Simulation summary

Li2MnFeO4 [I-4m2] (uniaxially strained by -1% along [110]) was studied in PET-OMat-S (machine-learned potential), where its atomic volume equals 9.2 Å^3/atom. Within GGA-PBE, TiSi4C5 [R3m] (at 6 GPa) is found to have a calculated band gap Eg of 1.17 eV. As measured, InP (F-43m) has a band gap of 1.35 eV (cubic (-43m)). Within HSE06@PBE, cubic InP [F-43m] is found to have a calculated lowest direct band-gap energy E_dir of 1.089 eV. Within GGA-PBEsol, Rb4PtPdC4 [P-3m1] (-3% biaxial strain in the (0001) plane) is found to have an energy relative to the unstrained structure of 8.973 meV/atom and an average of the two in-plane principal stresses (tension taken as positive) of -1.939 GPa. Within PET-OMat-S (machine-learned potential), Zr2FeCu3 [R-3m] is found to have an enthalpy of formation of -0.09 eV atom⁻¹. TaNbN2 [Imm2] was studied in r²SCAN, where its unit cell dimension a equals 2.946 angstrom, its lattice parameter b equals 5.766 angstrom, its lattice parameter c equals 5.103 angstrom, its ρ_calc equals 11.56 g/cc and its mean nearest-neighbour distance equals 2.227 angstrom. 3C-SiC [F-43m] was studied in PET-OMat-S (machine-learned potential), where its ΔE (vs. P3m1 phase) equals -4.65 meV/atom. Cd2MnSeTe2 [Imm2] was studied in GGA-PBEsol, where its atomic volume equals 30.7 Å^3/atom. Within PBE+U, Y4Hf3MnO14 [R-3m] is found to have a largest local magnetic moment (spin contribution) of 3.150 μ_B. Within GGA-PBEsol, MgZnSn2O6 [R3] (under 2 GPa pressure) is found to have a lowest ω_opt(Γ) (< 0 if imaginary) of 131.0 cm^-1, an average ε∞ of 4.278, a direction-averaged n(0) of 2.068 and a ne − no of -0.079. Within GGA-PBEsol, Mg3ZnO4 [P4/mmm] is found to have a ΔE (vs. R-3m phase) of -2.13 meV/atom. Co4HfZrSi4 [C2/m] (under biaxial strain of +2% in the (010) plane) was studied in MACE-MPA-0 (machine-learned potential), where its atomic volume equals 13.8 Å^3/atom. When GeTe (R3m) is measured, the shear modulus is 23.4 GPa (ultrasonic pulse-echo time of flight) and the Young's modulus is 50.9 GPa (resonant ultrasound spectroscopy at room temperature). cubic GeTe [Fm-3m] was studied in SevenNet-0 (machine-learned potential), where its G_Hill equals 35.97 GPa, its Hill Young's modulus EH equals 89.78 GPa, its elastic tensor component C11 equals 169.4 GPa, its elastic tensor component C12 equals 4.29 GPa and its elastic tensor component C44 equals 19.04 GPa. CsO3Cl [Pmn2_1] (under biaxial strain of +4.5% in the (100) plane) was studied in DFT-LDA, where its energy relative to the unstrained structure equals 9.625 meV/atom and its average of the two in-plane principal stresses (tension taken as positive) equals 1.794 GPa. CdZn3S2Se2 [Cmm2] was studied in HSE, where its calculated lowest direct band-gap energy E_dir equals 2.264 eV. Within GGA-PBE, TaSi4CGe4 [Imm2] is found to have a calculated band gap Eg of 0.00 eV.